Task: estimate the GGA-PBEsol result for Sn2Co3Mn3 (P-4m2) ((001) plane strained biaxially by -0.8%).
Answer: volume per atom 13.2 Å3/atom

Q: What does GGA-PBEsol give for GaCrF5 (Immm) ((010) plane strained biaxially by +3%)?
A: The volume per atom is 13.4 Å3/atom.

Q: What does PET-OMat-S+D3(BJ) (machine-learned potential) give for Zn4TeSe3 (P-43m) (P = 8 GPa)?
A: The volume per atom is 21.6 Å3/atom.

Task: estimate the GGA-PBEsol result for SnAu2Ag (Pmm2) (+3.6% axial strain in the [010] direction).
Answer: volume per atom 18.4 Å3/atom

Task: estimate the PBE+U result for NbMnAgO4 (P4122).
Answer: volume per atom 13.6 Å3/atom

Task: estimate the GGA-PBEsol result for WGa3Al3O12 (R3) (P = 9 GPa).
Answer: volume per atom 9.2 Å3/atom

Q: What does MACE-MPA-0 (machine-learned potential) give for MnTe2 (Pa-3) ((110) plane strained biaxially by +1.5%)?
A: The volume per atom is 25.7 Å3/atom.
Measurements on unstrained MnTe2 (Pa-3) find a volume of 27.89 Å³/atom (diffraction).

Task: estimate the GGA-PBEsol result for H4MnO2Br2 (C2/m) (+1% axial strain in the [010] direction) (remark: not the ground state).
Answer: volume per atom 14.3 Å3/atom

Task: estimate the PET-OMat-S (machine-learned potential) result for Mn3O2F4 (Pmn21).
Answer: volume per atom 12.1 Å3/atom

Q: What does PET-OMAD-S (machine-learned potential) give for Sc4Y3N7 (C2/m) (C2/m configuration, 48% heteroatomic pairs)?
A: The volume per atom is 12.5 Å3/atom.

Q: What does PBEsol+D3(BJ) give for hexagonal GaS ((0001) plane strained biaxially by +1.5%)?
A: The volume per atom is 21.1 Å3/atom.
Experiment gives unstrained GaS (P63/mmc) a volume of 21.57 Å³/atom (diffraction).

Q: What does PBE+D3(BJ) give for chloromagnesite (MgCl2)?
A: The volume per atom is 22.1 Å3/atom.
In the lab, MgCl2 (R-3m) shows a volume of 21.88 Å³/atom (diffraction).

Q: What does PET-OMAD-S (machine-learned potential) give for GaInS3 (C2/m) ((001) plane strained biaxially by +0.5%)?
A: The volume per atom is 21.6 Å3/atom.

Q: What does rev-vdW-DF2 give for Ge2Sb4Se3Te5 (R3m)?
A: The volume per atom is 29.1 Å3/atom.

Task: estimate the GGA-PBEsol result for PdNi3Si4 (Pm) (+2% uniaxial strain along [001]).
Answer: volume per atom 12.6 Å3/atom

Task: estimate the MACE-MPA-0 (machine-learned potential) result for FeNi (P2/m).
Answer: volume per atom 11.4 Å3/atom
Experiment gives FeNi (P4/mmm) a volume of 11.49 Å³/atom (diffraction).

Task: estimate the GGA-PBEsol result for AlCu (Pm-3m).
Answer: volume per atom 12.9 Å3/atom
As measured, AlCu (C2/m) has a volume of 14.03 Å³/atom (diffraction).

Q: What does r2SCAN+rVV10 give for Ga2NP (P-3m1)?
A: The volume per atom is 12.9 Å3/atom.

Task: estimate the LDA result for GaAl3Te4 (I422) (P = 6 GPa).
Answer: volume per atom 23.1 Å3/atom

Task: estimate the r²SCAN result for SnGeSe2 (P4/mmm).
Answer: volume per atom 24.8 Å3/atom

Q: What does PET-OMat-S (machine-learned potential) give for SiGe (Pmm2)?
A: The volume per atom is 21.9 Å3/atom.

Task: estimate the GGA-PBEsol result for Ag6Cl5I (Cmmm).
Answer: volume per atom 21.4 Å3/atom

Q: What does optB88-vdW give for MnCo2Ni (P4/mmm)?
A: The volume per atom is 10.8 Å3/atom.

Q: What does LDA give for TiZrPb2O6 (R3m) ((0001) plane strained biaxially by -1.6%)?
A: The volume per atom is 12.7 Å3/atom.